First-principles data

r²SCAN run on CsLuZr2O6 (Amm2), at 1.5 GPa finished: volume per atom = 14.5 A^3/atom
GGA-PBEsol run on rhombohedral CdZnS₂ (cadmium zinc sulfide) (#160) finished: volume per atom = 21.8 A^3/atom
DFT-LDA run on La2O3 (P-3m1), -1.2% biaxial strain in the (10-10) plane finished: volume per atom = 15.4 A^3/atom [observed: unstrained La2O3 (Ia-3): volume = 18.62 Å³/atom (diffraction)]
r²SCAN run on wurtzite ZnTe (P63mc) finished: volume per atom = 28.6 A^3/atom [observed: volume = 27.59 Å³/atom (diffraction)]
LDA+U run on rhombohedral NiO (nickel(II) oxide) (#166) finished: volume per atom = 8.7 A^3/atom [observed: NiO (Fm-3m): volume = 9.11 Å³/atom (diffraction)]
GGA-PBEsol run on baddeleyite-type TiO2 (P21/c), +1% biaxial strain in the (100) plane finished: volume per atom = 9.7 A^3/atom [observed: unstrained TiO2 (P21/c): volume = 8.68 Å³/atom (diffraction)]
PBE+D3(BJ) run on wurtzite cadmium sulphide (#186), uniaxial strain ∥ [112̄0]: +1% finished: volume per atom = 25.3 A^3/atom [observed: unstrained CdS (P63mc): volume = 25.12 Å³/atom (diffraction)]
r²SCAN run on AgBiI4 (Imma) finished: volume per atom = 40.3 A^3/atom
GGA-PBEsol run on orthorhombic LaCu₄Ni intermetallic (#65), (001) biaxial strain, ε = -3% finished: volume per atom = 14.3 A^3/atom
PBE+D3(BJ) run on monoclinic W₂Nb₂Se₇Te (#6), (001) biaxial strain, ε = +1.5% finished: volume per atom = 21.4 A^3/atom
CHGNet 0.3.0 (machine-learned potential) run on monoclinic PdNi₃Ge₂Si₂ (#6), pressure: 10 GPa (remark: doubtful: it relaxed to a cell whose proportions differ from the given one's by over 8%) finished: volume per atom = 12.8 A^3/atom
SevenNet-0 (machine-learned potential) run on Ta3V7Ge6 (P-62m), +3% biaxial strain in the (10-10) plane finished: volume per atom = 15.3 A^3/atom
GGA-PBEsol run on WZ aluminum arsenide finished: volume per atom = 22.9 A^3/atom [observed: AlAs (F-43m): volume = 22.67 Å³/atom (diffraction)]
GGA-PBEsol run on rhombohedral Ga₃AlO₆ (gallium aluminum oxide) (#146) finished: volume per atom = 9.6 A^3/atom
GGA-PBEsol run on cubic Sr₂ZrTiO₆ (strontium zirconium titanium oxide) (#225), (111) biaxial strain, ε = +2% finished: volume per atom = 13.2 A^3/atom
EAM (force field) run on orthorhombic Fe₅Co₂ intermetallic (#69), (001) biaxial strain, ε = +1.2% finished: volume per atom = 11.7 A^3/atom